DFT results

An atomically thin sheet of ordered MoSe1.5S0.5 was studied in GFN1-xTB (tight binding), where its average in-plane Young's modulus Y2D equals 75.33 N/m.
Zn2C in Fm-3m was studied in DFT-r2SCAN, where its volume equals 11 Å3/atom.
Ge3Si3N8 in C2 was studied in DFT-PBEsol (remark: without LO-TO splitting), where its highest optical phonon frequency at Γ equals 911 cm^-1.
Ruddlesden-Popper SnBa2O4 in I4/mmm (ε_biax = -1.5% in the (110) plane) was studied in DFT-PBEsol, where its out-of-plane strain ε⊥ for the (110) orientation equals 1.156 %.
Within DFT-PBE, In2GaAlO6 in P-6m2 (+1.5% biaxial strain in the (11-20) plane) is found to have an electron effective mass of 0.21 m_0.
Within MACE-MPA-0+D3(BJ) (machine-learned potential), YLa5O9 in P3m1 (remark: without LO-TO splitting) is found to have a highest optical phonon frequency at Γ of 512 cm^-1.
Within DFT-PBE, Sn2HfGeO8 in Cm is found to have a heat of formation of -2.0 eV/atom.
Al10CuW in R-3 was studied in EAM (force field), where its volume equals 16 Å3/atom.
Within MACE-MPA-0 (machine-learned potential), Ti3Se4Te2 in P-3m1 (remark: doubtful: it includes the strain energy of another functional's geometry) is found to have a heat of formation of -0.9 eV/atom.
Within DFT-r2SCAN, Cu2TlBr3 in Cmcm (same cell size and shape as CsCu2Br3) (remark: doubtful) is found to have a hole effective mass mh* harmonically averaged over directions of 2.567 m_0.
GaInScN3 in P3m1 was studied in PET-MAD-S 1.6 (machine-learned potential), where its volume equals 11 Å3/atom.
Within PBE+U, BaCr2Mo2O11 in R-3m is found to have a maximum local spin moment of 1.840 μ_B.
Within DFT-PBEsol, Ti6BSi2 in P-62m (ε_biax = -0.8% in the (0001) plane) is found to have a volume of 14 Å3/atom. Experimentally, unstrained Ti6BSi2 (P-62m) has a volume of 14.86 Å³/atom (diffraction).
Within DFT-PBEsol, TbAs in Fm-3m is found to have an a-axis lattice constant of 5.759 angstrom, a density of 8.133 g/cm3, an average nearest-neighbor distance ⟨dNN⟩ of 2.879 angstrom, a min. Tb–1NN distance of 2.879 angstrom and a maximum first-shell bond length around terbium of 2.879 angstrom. In the lab, TbAs (Fm-3m) shows a = 5.827 Å (NaCl type).
Within rev-vdW-DF2, zinc-blende Si0.5Ge0.5 in F-43m is found to have a volume of 22 Å3/atom.
calcite-type CoCO3 (+3% uniaxial strain parallel to [0001]) was studied in DFT-PBE, where its a-axis lattice constant equals 4.657 angstrom, its c-axis lattice parameter equals 15.51 angstrom, its density equals 4.068 g/cm3, its average nearest-neighbor distance ⟨dNN⟩ equals 1.463 angstrom, its min. C–1NN distance equals 1.296 angstrom and its maximum first-shell bond length around carbon equals 1.296 angstrom. As measured, unstrained CoCO3 (R-3c) has a density of 4.2 g/cm³. As measured, unstrained CoCO3 (calcite structure, R-3c) has a = 4.66, c = 14.979 Å (powder, 300 K, energy-dispersive XRD).
Mo2Nb2Ta2C3 in C2/m (ε_biax = +3% in the (001) plane) was studied in DFT-PBEsol, where its volume equals 14 Å3/atom.
Within DFT-r2SCAN, Hf2Zr3N5 in R-3m (remark: doubtful: it includes the strain energy of another functional's geometry) is found to have a heat of formation of -2.0 eV/atom.
Within DFT-PBE, rutile MnF2 is found to have a computed band gap of 2.2 eV. Experimentally, it has a band gap of 9.0 eV (rutile).
AlP2N3 in C2/m (+1% biaxial strain in the (001) plane) was studied in rev-vdW-DF2, where its electronic density of states near the Fermi level (within about 0.4 eV) equals 0.149 states/eV per atom, its energy relative to the unstrained structure equals 0.520 meV per atom and its avg. in-plane stress (+ = tension) equals 0.916 GPa.
beta-Si3N4 (initial space group P63/m) was studied in HSE06@PBE, where its computed smallest valence-to-conduction band gap at the same k-point equals 5.960 eV. In the lab, Si3N4 (c (cubic), Fd-3m) shows a band gap of 4.8 eV.
Within DFT-PBE, β-tin Si (-1.2% uniaxial strain parallel to [110]) is found to have an electronic density of states near the Fermi level (within about 0.2 eV) of 0.348 states/eV per atom, a Fermi velocity averaged over the Fermi surface of 12.58 10⁵ m/s, an energy relative to the unstrained structure of 1.510 meV per atom and an applied uniaxial stress (σ > 0 for tension) of -2.845 GPa.
Within EAM (force field), FeCo2Ni in C2/m is found to have a polycrystalline shear modulus in the Voigt-Reuss-Hill approximation of 45.25 GPa, a VRH Young's modulus of 124.5 GPa, a Poisson's ratio (Voigt–Reuss–Hill average) of 0.376, an aggregate compressional wave velocity VP of 5.148 km/s, a speed of sound (shear waves, polycrystal) of 2.296 km/s and a Debye characteristic temperature from elastic data of 344.3 K.
Within DFT-PBEsol, SrTiO3 in P4mm is found to have a computed band gap of 1.9 eV. Experimentally, SrTiO3 (Pm-3m) has a band gap of 3.2 eV (bulk).